Simulation summary

BiSBr in P63mc, on the lattice of BiSeBr
functional: r2SCAN50
calculated band gap: 4.39 eV
expt.: unstrained BiSBr (Pnma): band gap = 1.95 eV (experimental value quoted from Springer Materials)

wurtzite GaP, uniaxial [11-20] strain of +1.6%
functional: r2SCAN
calculated band gap: 1.53 eV
expt.: GaP (P63mc): band gap = 2.19 eV (nanostructure, film, 10 K, photoluminescence excitation)

Sn2Cu2Sr in C2/m, uniaxial [001] strain of +2%
functional: HSE06
calculated band gap: 0.00 eV

In4PSb3 in P3m1
functional: PBEsol
calculated band gap: 0.00 eV

InRbO2 in R-3m
functional: HSE06
calculated band gap: 3.59 eV

K2H6SiO6 in R-3
functional: Hartree-Fock
calculated band gap: 15.89 eV

AlW2C in P6_3/mmc, -0.75% (10-10) biaxial strain
functional: PBEsol
calculated band gap: 0.00 eV

VRu2Ta2N5 in P-6m2
functional: HISS
calculated band gap: 0.00 eV

MgS in P4_2/mnm
functional: evGW0@r2SCAN
calculated band gap: 5.47 eV

ScLiK2I2Br4 in I4/m, -0.75% (110) biaxial strain
functional: LDA
calculated band gap: 2.69 eV

Ag3PS4 in I-42m
functional: HISS
calculated band gap: 2.77 eV
expt.: Ag3PS4 (Pmn21): band gap = 2.43 eV (powder, diffuse reflectance)

Y3LaO4Br2I2 in I4mm
functional: HSE06+D3(BJ)
calculated band gap: 4.59 eV

AlGa3P3Sb in Amm2, in the unit cell of Ga3AlAs3Sb
functional: HSE06
calculated band gap: 0.93 eV

NbTaBa2O6 in Fm-3m
functional: HSE06
calculated band gap: 0.00 eV

TaTi2ZrN4 in P2/m
functional: HSE06
calculated band gap: 0.00 eV

InCsI2 in R-3m
functional: M06-SX
calculated band gap: 3.25 eV

CdMgSSe in P3m1, under 2 GPa pressure
functional: r2SCAN+D4
calculated band gap: 1.83 eV

W3NbTa2 in P4/mmm
functional: HSE06
calculated band gap: 0.00 eV

GaTlLa4Mg2N2 in I4/mmm
functional: HSE06
calculated band gap: 0.00 eV

AgBa2 in R-3m
functional: HSE06
calculated band gap: 0.00 eV

MoW2TaSi8 in Cmmm
functional: LDA
calculated band gap: 0.00 eV

zinc-blende ZnSe
functional: vdW-DF-C09
calculated band gap: 1.30 eV
expt.: band gap = 2.8 eV (bulk)

HfNbNiSi3 in Amm2
functional: HSE06
calculated band gap: 0.00 eV

Cs4Sn3PbSb4 in P3m1
functional: TASK
calculated band gap: 0.71 eV